Simulation summary

Calculations on LiBGeO4 (No. 82) (+1% biaxial strain in the (110) plane) with DFT (PBEsol) yield a volume of 10.2 Å³ per atom. When unstrained LiBGeO4 (I-4) is measured, the volume is 9.99 Å³/atom (diffraction). With r2SCAN+D3(BJ), we obtain for GaS (R-3m) (at 4 GPa) a volume of 19.7 Å³ per atom. In the lab, GaS (P63/mmc) at ambient pressure shows a volume of 21.57 Å³/atom (diffraction).